Computed values

rhombohedral cesium germanium tribromide by PBEsol -> a-axis lattice constant 7.735 Å, c 9.533 Å, ρ 4.490 g/cc, mean nearest-neighbor separation 2.883 Å [measured: a = 7.899, c = 9.998 Å (powder X-ray diffraction)]
ordered In0.5Ga0.5N (Pmc2_1, No. 26), -1.5% strain applied along the [001] axis by PBE -> a-axis lattice constant 3.390 Å, cell length b 5.931 Å, c 5.426 Å, ρ 6.471 g/cc, mean nearest-neighbor separation 2.017 Å, distance from indium to the closest atom in its first coordination shell 2.146 Å
TiZrMg2O6 (P4/mmm, No. 123) by PBE (remark: doubtful) -> directionally averaged hole effective mass (harmonic mean) 1.659 m_0
Sb2TaOsO8 (I-4) by RPBE -> net spin moment 0.06 Bohr magnetons per atom